Calculated properties

compound	symmetry	system	method	calculated VBM–CBM gap [eV]	lab value
orthorhombic Sc3AlGaN5	#63	-	r2SCANh	1.4	-
monoclinic InGa2Al2As5	#8	(010) slab, 8.2-Å-thick slab	PBE+D3	1.2	-
monoclinic HfTiSe2Te2	#10	freestanding sheet, 2 monolayers	PBE+D3(BJ)	0.0	-
wurtzite gallium mononitride	-	(10-10) slab, 8.3-Å-thick slab	PBE0@PBE	3.5	bulk GaN (P63mc): band gap = 3.39 eV (bulk)
zinc-blende cadmium monosulfide	#216	-	DFT (LDA)	0.8	band gap = 2.42 eV (sphalerite, 298 K)
monoclinic W3Ge2Si4	#12	(010) slab, 6.8-Å-thick slab	DFT-PBE	0.0	-
fluorite magnesium difluoride	-	-	GW (G0W0 from PBE)	10.1	MgF2 (P42/mnm): band gap = 12.4 eV (reflectance)
zinc-blende germanium carbide	-	-	PBE0@PBE	3.0	-